| Compound | Space group | System | experiment | Method | Remark | Result |
|---|---|---|---|---|---|---|
| ordered CaMg₁.₅Zn₀.₅ | P6₃/mmc, No. 194 | neutral interstitial N atom (Nᵢ), 36-site supercell, all Δμ = 0 relative to the elemental phases | - | PET-MAD-S 1.6 (machine-learned potential) | - | defect formation energy -1.37 eV |
| Mg₃MoN₃ | Cmcm, No. 63 | - | - | PET-OMAD-S (machine-learned potential) | - | shear modulus (Hill average) 67.72 GPa; Young's modulus (Hill average) 171.6 GPa; Poisson's ratio (Hill average) 0.267; longitudinal speed of sound in a polycrystal 7.109 km/s; transverse speed of sound in a polycrystal 4.010 km/s; elastic Debye temperature 582.0 K |
| Si8CGe7 | Pm | Sn substituting for Si (site 3 of 8), 1 in 16 | - | DFT (PBEsol) | - | substitution energy 0.79 eV |
| LaAg₃Al₂ | P6/mmm, No. 191 | - | - | DFT (PBEsol) | - | density of states within about 0.4 eV of the Fermi level 0.576 states/eV per atom |
| USeTe | Pnma, No. 62 | (110) surface, film thickness 7.3 Å | - | vdW-DF2 | - | net moment 0.67 μB/atom |
| La₃RhIn₃Sn₂ | P31m, No. 157 | - | - | MS-B86bl | - | density of states within about 0.4 eV of the Fermi level 0.453 states/eV per atom |
| ScPdAuZn | F4̄3m, No. 216 | - | - | DFT (PBEsol) | - | density of states within about 0.2 eV of the Fermi level 0.464 states/eV per atom; mean Fermi velocity 7.020 10⁵ m/s; shear modulus (Hill average) 26.82 GPa; Young's modulus (Hill average) 75.41 GPa; elastic constant C11 146.9 GPa; elastic constant C12 127.1 GPa |
| Sc6SnGeS4 | C2/m | - | - | r2SCAN+D3(BJ)-ATM | - | density of states within about 0.4 eV of the Fermi level 0.504 states/eV per atom |
| MgAu₁₄Al | P4/mmm, No. 123 | - | - | DFT (PBEsol) | - | density of states within about 0.4 eV of the Fermi level 0.319 states/eV per atom |
| Mn₃Si | R3̄m, No. 166 | - | Mn3Si (Fm-3m): band gap = 0 eV (a metal, no gap) | r2SCAN meta-GGA | - | calculated band gap 0.00 eV |
| FeRuPd₆Ni₄ | C2/m, No. 12 | - | - | HSE12 | - | density of states within about 0.4 eV of the Fermi level 0.305 states/eV per atom; spin polarisation near the Fermi level -43.40 %; largest spin moment on one atom 3.715 μB; energy of mixing from FePd3Ni2 and RuPd3Ni2 in the Cmmm structure -248.1 meV/atom |
| Hf₃N₄ | R3̄m, No. 166 | (112̄0) surface, film thickness 6.8 Å | - | HSE06 hybrid DFT | - | mean distance to the nearest neighbour 2.019 Å; distance between the film's outermost nuclei 5.516 Å; shortest distance between two atoms 1.952 Å |
| Ag5Cu3 | Cm | - | - | HSE06 hybrid DFT | - | density of states within about 0.4 eV of the Fermi level 0.234 states/eV per atom |
| stannite Cu₂CdGeSe₄ | - | Cu-site Ca (CaCu), substituted fraction x = 1/8 | Cu2CdGeSe4 (I-42m): optical gap = 1.2 eV (taken as a direct gap, at 300 K, from a Tauc plot of absorption, on a single crystal) | HSE06 hybrid DFT | doubtful | calculated widest gap near the Fermi level 0.720 eV |
| Sc₆ReO₁₂ | R3̄, No. 148 | neutral interstitial He atom (Heᵢ), calculated in a cell of 38 atoms | - | MVS | - | net spin moment of the cell 1.998 μB; largest spin moment on one atom 0.758 μB |
| WIr₃ | Pm3̄m, No. 221 | neutral Ir antisite on the W site (IrW), 32-atom supercell, W-rich conditions | - | DFT (PBEsol) | - | defect formation energy 1.45 eV |
| SrNiTeO₆ | P312, No. 149 | (112̄0) surface, film thickness 10.0 Å | - | PBEsol+U | doubtful: it includes the strain energy of another functional's geometry | surface energy 1.36 J/m2 |
| InGa₂Te₃ | Cm, No. 8 | - | - | rVV10 | - | calculated band gap 0.25 eV |
| Ga₃PAs₂ | Cmc2₁, No. 36 | (010) surface, film thickness 10.2 Å | - | BEEF-vdW | - | ionization energy 5.15 eV |
| CaGa₂Al₂ | P4/nmm, No. 129 | - | - | PET-OMat-S (machine-learned potential) | - | energy of formation -0.31 eV/atom |
| Sr₃As₂ | Immm, No. 71 | - | - | r2SCAN meta-GGA | - | volume 40.4 Å³/atom |
| Sr₄SbTe₃ | Pm3̄m, No. 221 | neutral Te vacancy (VTe), 32-site supercell, all Δμ = 0 relative to the elemental phases | - | r2SCAN+SOC | - | defect formation energy 2.12 eV |
| MoRu₄Al₃ | P4/mmm, No. 123 | neutral Mo vacancy (VMo), 32-site supercell, all Δμ = 0 relative to the elemental phases | - | r2SCAN+D3(BJ) | - | defect formation energy 4.22 eV |
| YCu₂Si₂ | I4/mmm, No. 139 | (100) surface, film thickness 5.9 Å | - | HSE06 hybrid DFT | - | density of states within about 0.2 eV of the Fermi level 0.351 states/eV per atom |